Computed values

formula & space group & case & functional & remark & result & experiment \\
\hline
purple plague (AuAl₂) & Fm3̄m & biaxially strained by -1.5% in the (111) plane, cell otherwise fixed & r2SCAN-L & - & density of states within about 0.2 eV of the Fermi level 0.303 states/eV per atom; mean Fermi velocity 10.66 10⁵ m/s; energy relative to the unstrained cell 6.844 meV/atom; mean in-plane stress, positive in tension -3.963 GPa & - \\
P₂Se₃ & P3̄m1 & lattice fixed to that of As₂Se₃ & HSE12s & - & computed band gap 0.40 eV & - \\
ZrZn₅ & Cmmm & - & HSE06 hybrid DFT & - & formation energy -0.18 eV per atom & - \\
cubic SrF2 & Fm-3m & - & DFT (PBEsol) & - & formation energy -3.96 eV per atom & formation enthalpy = -1216 kJ/mol (298 K) \\
Th₂NPO & P3m1 & - & HISS & - & computed smallest direct gap 2.491 eV & - \\
GeSi₇ & P4̄m2 & ε_biax = +3% in the (001) plane & HSE06 hybrid DFT & - & computed band gap 0.60 eV & - \\
tetragonal PtS & - & uniaxial [100] strain of +1% & GW (G₀W₀@r2SCAN) & - & computed band gap 1.32 eV & unstrained PtS (P42/mmc): optical gap = 1.4 eV (at an unstated temperature, by diffuse reflectance) \\
Nb₃RuMo₄ & P4/mmm & - & rMS-RPBEl & - & density of states within about 0.2 eV of the Fermi level 0.934 states/eV per atom & - \\
SrZrF₆ & Fm3̄m & - & DFT (PBEsol) & - & volume 21.5 Å³ per atom & - \\
YSeF & P4/nmm & - & SevenNet-l3i5 (machine-learned potential) & - & lowest optical phonon at the zone centre (negative if imaginary) 87.75 cm⁻¹ & - \\
ZrTiMoN₃ & Imm2 & - & r2SCAN meta-GGA & - & density of states within about 0.2 eV of the Fermi level 0.382 states/eV per atom; Drude plasma energy (mean over directions) 4.644 eV; resistivity times mean free path, ρλ (mean over directions) 11.67 10⁻¹⁶ Ω m² & - \\
Sr₅CaGeO₈ & Immm & - & r2SCAN+D3(BJ)-ATM & doubtful & hole mass (harmonic mean over directions) 1.284 m_e & - \\